Calculated properties

Calculations on O4SiSn (space group P-3m1, #164) with DFT-PBE (remark: doubtful) yield a directional harmonic mean hole mass ⟨1/mh*⟩⁻¹ of 2.416 m_0.
Calculations on InGa2AlO6 (space group Cm) with DFT-PBE yield a shortest center-to-vertex distance in the Ga coordination polyhedron of 1.846 Å and a longest Ga bond length in the first coordination shell of 1.907 Å.
With hybrid DFT (HSE06), we obtain for AlCu2InO4 (space group P2/m, #10) (ε_biax = -1.6% in the (001) plane) a calculated Eg (direct) of 2.525 eV.
With DFT (r2SCAN), we obtain for CuRh2 (space group I4/mcm, #140) a density of states N(E) averaged over approximately EF ± 0.2 eV of 0.897 states/eV per atom, a spin polarization P close to the Fermi level of -54.23 % and a maximum spin magnetic moment on a single atom of 1.138 μB.
With r2SCAN+rVV10, we obtain for Ge2SeTe (space group Pmn21, #31) (+3.38% shear deformation between [001] and [010]) a CBM effective mass of 0.35 m_0.
With PBE+D3(BJ), we obtain for tetragonal BiOCl (space group P4/nmm) (at 6 GPa) (remark: without LO-TO splitting) an ω_max(Γ) of 483 cm-1.
With DFT (r2SCAN), we obtain for Na2TaNbO6 (space group R3) (remark: doubtful) a directional harmonic mean hole mass ⟨1/mh*⟩⁻¹ of 4.023 m_0.
With WC, we obtain for Fe4N (space group Pm-3m, #221) a calculated energy gap of 0.0 eV.
With DFT-PBE, we obtain for Co3Ir (space group Cmc21, #36) (ε_biax = -0.8% in the (001) plane) a net spin moment of 1.3 μ_B/atom.
With MACE-MPA-0 (machine-learned potential), we obtain for Sn3Ge5 (space group P3m1) (+2.25% uniaxial strain along [11-20]) a strain energy of 2.416 meV/atom and a uniaxial stress σ (positive in tension) of 1.217 GPa.
Calculations on Pb3S2Se (space group P-3m1, #164) with DFT (LDA) yield a V/N of 26 A^3/atom.
Calculations on cubic Co3O4 with DFT (r2SCAN) (remark: doubtful: the run may have ended in a false, metastable or unconverged electronic or spin state) yield a net spin moment of 0.4 μ_B/atom.
With MACE-MPA-0 (machine-learned potential), we obtain for MgZnO2 (space group P3m1) (-0.8% biaxial strain in the (0001) plane) a V/N of 12 A^3/atom.
With DFT-PBEsol, we obtain for Magnéli phase O9V5 (space group P-1, #2) (ε_biax = +2.4% in the (001) plane) a V/N of 10 A^3/atom. In experiments on unstrained O9V5 (P-1), the volume is 10.09 Å³/atom (diffraction).
With PET-OMat-S+D3(BJ) (machine-learned potential), we obtain for As3Ga5InP3 (space group P3m1, #156) a Voigt–Reuss–Hill shear modulus of 39.03 GPa, an isotropic Young's modulus in the Voigt–Reuss–Hill (VRH) scheme of 98.51 GPa, a c11 of 121.4 GPa, a c12 of 46.49 GPa, a c13 of 33.00 GPa and a c33 of 153.7 GPa.
With DFT-PBE, we obtain for GdYO2 (space group R3m) (-1% biaxial strain in the (0001) plane) an average band velocity magnitude at EF of 1.670 10⁵ m/s, a maximum spin magnetic moment on a single atom of 6.899 μB, a strain energy of 2.408 meV/atom and a mean in-plane stress σ∥ (positive = tensile) of -2.075 GPa.